DFT results

Calculations on the (100) surface of double perovskite CoO6ReSr2 (11.2 Å film) with PBE (remark: not the ground state) yield a work function Φ of 4.0 eV. With PBE, we obtain for the (10-10) surface of CoCu3Sn4 [P-3m1] (3.5 Å film) (remark: doubtful: it includes the strain energy of another functional's geometry) a surface formation energy of 1.0 J/m2. Experimentally, GaP (F-43m) has a surface energy of 2.6 J/m² (single crystal, (100) face, indentation bend fracture). With PBEsol, we obtain for the (11-20) surface of wurtzite GaP [P63mc] (3.8 Å film) a surface formation energy of 0.7 J/m2. In the lab, Cu2O2Sr (I41/amd) shows a band gap of 3.3 eV (tetragonal, direct). With PBE, we obtain for Cu2O2Sr [I41/amd] a calculated largest gap near E_F of 1.758 eV and a calculated gap between the highest occupied and lowest unoccupied levels of 1.758 eV. With PBEsol, we obtain for indium substituting for hafnium (In_Hf) in HfO8Zr3 [P-4m2] (1 in 4) (remark: doubtful) a cell spin magnetic moment of 0.002 Bohr magnetons and a largest atomic spin magnetic moment of 0.000 Bohr magnetons. As measured, SrO (Fm-3m) has a = 5.16 Å (cubic). Calculations on rock-salt SrO [Fm-3m] with PBE yield a unit cell dimension a of 5.195 Å. Measurements on Ag2O (Pn-3m) find a band gap of 1.2 eV. Calculations on cuprite-type Ag2O [Pn-3m] with vdW-DF-C09 (remark: doubtful: the gap is so narrow that the bands may be crossed or inverted) yield a calculated E_gap of 0.1 eV. Calculations on Ge4HfSi4Ti2Zr [C2] with PBE yield a mean atomic volume of 16 Å³/atom. Calculations on CaPbTe2 [R-3m] with PET-OMat-S (machine-learned potential) yield a formation energy of -1.0 eV per atom. Calculations on HfTiNbN3 [I4mm] with PBEsol yield a mean density of states in a window of roughly ±0.2 eV centred on E_F of 0.368 states/eV per atom. When NbSe2 (P63/mmc) is measured, the work function is 5.9 eV. Calculations on a sheet of 4H-NbSe2 [P-6m2] (2 layers) with LDA+SOC yield a work function Φ of 5.9 eV. With PBEsol, we obtain for PTi [Fm-3m] a mean density of states in a window of roughly ±0.4 eV centred on E_F of 0.629 states/eV per atom. With PBE+D3(BJ), we obtain for a neutral native indium interstitial (In_i) in In4SSe3 [P3m1] (32-atom cell) a calculated largest gap near E_F of 0.370 eV and a calculated gap between the highest occupied and lowest unoccupied levels of 0.000 eV. As measured, CoFe (Pm-3m) has a volume of 11.66 Å³/atom (diffraction). With MACE-MPA-0 (machine-learned potential), we obtain for B2 CoFe a mean atomic volume of 12 Å³/atom. With PBEsol, we obtain for the (010) surface of orthorhombic BiF3 (7.2 Å film) an E_vac − E_CBM of 3.9 eV. Calculations on the (001) surface of tetragonal C2La (16.3 Å film) with r2SCAN+D3(BJ) (remark: doubtful: it includes the strain energy of another functional's geometry) yield a surface formation energy of 1.1 J/m2. Experiment gives Al2O3 (phase not stated) a mean surface energy of 0.905 J/m² (face). With r2SCAN, we obtain for the (110) surface of theta-Al2O3 [C2/m] (8.6 Å film) (remark: doubtful: it includes the strain energy of another functional's geometry) a surface formation energy of 2.1 J/m2. Calculations on SSe2Te2Zn5 [R3m] with Stillinger-Weber (force field) yield a mean atomic volume of 25 Å³/atom. Calculations on a free-standing 2D crystal of Al2H8Mg with PBE yield a calculated largest gap near E_F of 4.629 eV and a calculated gap between the highest occupied and lowest unoccupied levels of 4.629 eV. With PBE, we obtain for the (100) surface of ZrTi5N6 [C2/m] (6.5 Å film) a calculated E_gap of 0.0 eV. Calculations on GaGeO7ScSi [P1] with optB86b-vdW (remark: doubtful: it includes the strain energy of another functional's geometry) yield a formation energy of -2.6 eV per atom. With LDA, we obtain for a free-standing 2D crystal of GaInSSe [R3m] (1 layer) a cleavage energy of 0.1 J/m2. With RPBE, we obtain for Ba4NbO12Sn2Ti [I4/mmm] (remark: doubtful: it includes the strain energy of another functional's geometry) a mixing energy relative to Ba2TiSnO6 and Ba2NbSnO6 in the P4/mmm structure of -11.15 meV/atom. With SevenNet-l3i5 (machine-learned potential), we obtain for AlLa2O6Sc [R-3] (remark: doubtful: the cell is unstable against strain in DFT) a c44 of 64.09 GPa. In experiments on NaFeO2 (β, Pna21), the ordered moment is 4.2 μB (for Fe, 290 K). With SCAN, we obtain for NaFeO2 [C2/m] a largest atomic spin magnetic moment of 4.074 Bohr magnetons. Calculations on cobalt substituting for copper (Co_Cu) in pyrite-type CuS2 (1 in 8) with PBE yield a unit cell dimension a of 5.786 Å, a ⟨d_NN⟩ (dopant site, 6-fold coordination) of 2.302 Å and a relative change in mean atomic volume of -1.857 %. With r2SCAN+rVV10, we obtain for a free-standing 2D crystal of Al2SSe [P63mc] (1 layer) (remark: doubtful) a CBM effective mass of 0.54 m₀. With LDA, we obtain for B2FeNi [Pmn21] a mean density of states in a window of roughly ±0.4 eV centred on E_F of 0.484 states/eV per atom. Calculations on titanium substituting for hafnium (Ti_Hf) in C3HfNbTa [P-3m1] (1 in 6) with PBE yield a substitution energy E_sub of 0.4 eV. Calculations on the (10-10) surface of alpha-Sc (11.4 Å film) with PBEsol yield a surface formation energy of 1.3 J/m2. With PBE, we obtain for the (010) surface of AlIn2N3 [Imm2] (20.3 Å film) a calculated minimum direct band gap of 0.643 eV. Calculations on Cd2HgMgSe4 [Cm] with PBEsol yield a CBM effective mass of 0.06 m₀.